First-principles data

Formula  Space group  System  Functional  Result  experiment
Zn₂HfO₄  C2/m, monoclinic  -  r2SCAN  volume 12.7 Å³ per atom  -
Eu₃InO  Pm-3m, cubic  -  PBEsol  energy to lift an f electron into the empty bands, in the Hubbard-I limit 0.7 eV  -
Nb₃GaSi(221) surface  Cmmm, orthorhombic  -  r2SCAN  surface energy 2.37 J/m²  -
MgTiN2  P63/mmc  -  r2SCAN  volume 9.8 Å³ per atom  -
MgHf3N4  R-3m  (01-15) surface  r2SCAN  work function 2.86 eV  -
Lu₁₅AlO₁₆Se₈  Cm, monoclinic  -  r2SCANh  formation energy -3.31 eV per atom  -
tetragonal BaO₂  I4/mmm, tetragonal  -  HSE06  calculated band gap 3.85 eV  -
RbC₄N₅  P2₁/c, monoclinic  -  HSE06  calculated band gap 4.99 eV  -
SrLuCuS₃  Cmcm, orthorhombic  -  HSE06  volume 21.2 Å³ per atom  volume 21.15 Å³/atom (298 K, diffraction)
Ni₃Rh₂  Immm, orthorhombic  -  r2SCAN  largest atomic moment 0.97 μB; magnetisation 0.86 T; size of the spin polarisation at Fermi level 62 %; lead of parallel spins over the best other order 52 meV per magnetic atom  -
ScHf5N6  C2/m  dilute F solute  r2SCAN  heat of solution of F on N's site -2.51 eV; heat of solution of F on N's site at saturation 2.79 eV; change of volume by one atom of F on N's site 4.0 Å³  -
Mo3Rh4  Immm  -  r2SCAN  volume 14.4 Å³ per atom  -
NiRh₂S₄  Fd-3m, cubic  -  r2SCAN  density 5.75 g/cm³; energy above competing phases -3 meV/atom; cohesive energy 4.50 eV/atom; states at Fermi level 0.50 per eV per atom  -
Ac₂HgIn  Pmma, orthorhombic  -  r2SCAN  magnetic moment 0.00 μB per atom  -
tetragonal perovskite SrHfO₃  -  -  r2SCAN+U, at the ground state's structure  estimated depth of Ce³⁺'s 5d level below the conduction band 0.38 eV  -
Sc₂Ni₆Ge(201) surface  C2/m, monoclinic  no spin  r2SCAN  work function 4.22 eV  -
TaNbO₅  Pnma, orthorhombic  neutral vacant oxygen site, O-rich  r2SCAN  formation energy 5.14 eV  -
Ce2SnO2  I4/mmm  (102) surface  r2SCAN  surface energy 0.84 J/m²  -
Y₂₇NiB₅₃  P-6m2, hexagonal  -  r2SCAN  volume 12.2 Å³ per atom  -
SrCrF₄  I4/mcm, tetragonal  -  r2SCAN+U  calculated band gap 3.21 eV  -
CrCu₄₇Sn₁₆  Cm, monoclinic  -  r2SCAN  bulk modulus 123 GPa  -
Na5Y4Si4O16F  I-4  -  an estimate of Ce³⁺'s light (PBEsol ΔSCF and a learned potential's force constants)  estimated Stokes shift of Ce³⁺ 0.50 eV; estimated width of each of Ce³⁺'s two emission bands at 300 K 280 meV  -
Mg4Sb2O9  P-3c1  -  r2SCAN  electronic permittivity by r2SCAN 3.35  -
PbGa26N27  Fm-3m  -  r2SCANh  volume 9.5 Å³ per atom  -
Ca4Bi2O9  P-3c1  neutral Bi vacancy, Bi-rich  r2SCAN  formation energy 7.99 eV  -
V6Ni16Si7  Fm-3m  (100) surface  r2SCAN  work function 4.91 eV  -
Hf4Zr3N8  C2/m  neutral N vacancy  r2SCAN  change of the net moment by a vacancy 0.00 μB  -
Ba₂BiGa₁₁O₂₀(10-1) surface  Cm, monoclinic  -  r2SCAN  surface energy 1.30 J/m²  -
Sr7Mg16PtO24  Fmm2  -  PBE0  calculated band gap 4.70 eV  -
Y₁₂Si₅S₂₈  P3, trigonal  -  r2SCAN  magnetic moment 0.00 μB per atom  -
BaSiP₂  C2/c, monoclinic  -  r2SCAN  density 3.80 g/cm³; cohesive energy 4.25 eV/atom  -
HfPd₉Sn₂  P4/mmm, tetragonal  -  r2SCAN  bulk modulus 174 GPa  -